Computed values

According to PET-OMAD-S (machine-learned potential), trigonal SiO2 in #152 has a V/N of 12.9 Å^3/atom. Experiment gives SiO2 (P3121) a volume of 12.56 Å³/atom (diffraction). According to PBEsol, orthorhombic GeSiO4 in #65 (+1.6% strain along the [100] axis, no transverse cell relaxation) has an εs of 12.8. According to GFN1-xTB (tight binding), rhombohedral TaSnSi8C10 in #160 has an electronic DOS in a window of about ±0.4 eV centered on the Fermi energy of 0.157 states/eV per atom. According to r2SCAN, ScBr2 in Fm-3m has a V/N of 26.1 Å^3/atom. According to PBE, orthorhombic HfNb3O8 in #71 (ε_biax = +2.4% in the (010) plane) has a V/N of 12.6 Å^3/atom. According to PBEsol, orthorhombic SnWO5 in #38 (ε_biax = -1% in the (010) plane) has a V/N of 13.8 Å^3/atom. According to HSE06, Pb2ZrTiO6 in I4/m has a computed E_gap of 3.38 eV. According to PBEsol, orthorhombic GaAlP2 in #26 (-1.2% [001] uniaxial strain) has a lowest Γ-point phonon frequency excluding acoustic modes (imaginary reported as negative) of 72.06 1/cm, a mean clamped-ion dielectric constant of 9.394 and a polarization-averaged long-wavelength refractive index of 3.065. According to SevenNet-l3i5+D3(BJ) (machine-learned potential), tetragonal Ba2SnTiO6 in #123 (relaxed from Pmmm) has a formation energy from the elements of -2.75 eV per atom. At the PBE+D3(BJ) level, AsNbO4 in Pmn21 (+1.2% uniaxial strain along [001]) shows an a-axis lattice constant of 3.931 Å, a lattice parameter b of 7.260 Å, a c of 6.311 Å, a ρ of 4.275 g/cm^3, an average nearest-neighbor distance of 1.854 Å and a d_min(O–first shell) of 1.759 Å. At the PBE+D3(BJ) level, Cd2PbSe3 in I-4m2 shows an electron effective mass m* of 0.25 m₀. At the PBE+U level, orthorhombic EuRu2C2 in #70 shows a maximum atom-resolved spin moment of 6.710 μB. At the MACE-MPA-0 (machine-learned potential) level, orthorhombic AgCuSn2 in #58 (remark: without LO-TO splitting) shows a top zone-centre optical mode of 181 1/cm. According to PBE, orthorhombic MgZnO2 in #31 has a maximum distance from O to its first-shell neighbors of 2.022 Å. According to PBE, half-Heusler TiCoAs in F-43m (at 10 GPa) has a lowest Γ-point phonon frequency excluding acoustic modes (imaginary reported as negative) of 271.6 1/cm. At the rSCAN level, CoNiGeSi in Pmmm shows an electronic DOS in a window of about ±0.2 eV centered on the Fermi energy of 0.534 states/eV per atom and an average Fermi velocity of 4.842 10⁵ m/s. According to PET-OMAD-S (machine-learned potential), orthorhombic FeSbAs in #31 (under biaxial strain of +1% in the (001) plane, other dimensions fixed) (remark: without LO-TO splitting) has a top zone-centre optical mode of 298 1/cm. At the PBE level, δ-HfN (under biaxial strain of +3.6% in the (111) plane, other dimensions fixed) shows an electronic DOS in a window of about ±0.2 eV centered on the Fermi energy of 0.324 states/eV per atom, an average Fermi velocity of 10.22 10⁵ m/s and an average in-plane stress (tensile positive) of 18.86 GPa. According to SevenNet-0 (machine-learned potential), hexagonal TaC in #194 (initially wurtzite) has a V/N of 13.2 Å^3/atom. When TaC (Fm-3m) is measured, the volume is 11.04 Å³/atom (diffraction). At the SevenNet-l3i5 (machine-learned potential) level, cubic Ba2ZrNbO6 in #225 shows a V/N of 14.9 Å^3/atom. According to SCAN, vacancy-ordered double perovskite Cs2SnI6 has a computed lowest direct bandgap of 0.358 eV. At the TPSS level, Ti3W3C2N4 in P3m1 (remark: doubtful) shows an electronic DOS in a window of about ±0.4 eV centered on the Fermi energy of 0.400 states/eV per atom. According to PBEsol, monoclinic ZrW2TiSi4 in #6 has a V/N of 14.8 Å^3/atom. According to PET-OMAD-S (machine-learned potential), cubic Na2Ca3Te4 in #215 has a lowest Γ-point phonon frequency excluding acoustic modes (imaginary reported as negative) of 37.63 1/cm. At the SevenNet-0 (machine-learned potential) level, orthorhombic Pt2Si in #62 shows a formation energy from the elements of -0.64 eV per atom. Experiment gives Pt2Si (I4/mmm) a formation enthalpy of -213 kJ/mol (298 K). At the LDA level, orthorhombic TaNbO5 in #31 shows a computed E_gap of 1.95 eV. At the PBE level, NbSiC2 in P3m1 (-1% biaxial strain in the (0001) plane) (remark: doubtful: the average over energy may be far from the value at the Fermi level itself, and can even change the other way) shows an electronic DOS in a window of about ±0.4 eV centered on the Fermi energy of 0.333 states/eV per atom. According to PBE+D3(BJ), tetragonal LaOBiS2 in #129 (+1.5% strain along the [110] axis, no transverse cell relaxation) has an electron effective mass m* of 0.25 m₀. According to PBE, PbSb2O6-type SrSb2O6 (ε_biax = +1.5% in the (0001) plane) has an energy difference ΔE with respect to the unstrained lattice of 5.279 meV/atom and an average in-plane stress (tensile positive) of 3.867 GPa. According to rev-vdW-DF2, trigonal PdWTe4 in #164 has a V/N of 26.5 Å^3/atom. At the PBEsol level, L12 TaIr3 in Pm-3m (+2.25% biaxial strain in the (001) plane) shows a V/N of 15.0 Å^3/atom. In the lab, unstrained TaIr3 (Pm-3m) shows a volume of 14.70 Å³/atom (diffraction). At the GFN1-xTB (tight binding) level, tetragonal Ga2Al3P5 in #119 (under an applied pressure of 6 GPa) shows a V/N of 20.3 Å^3/atom.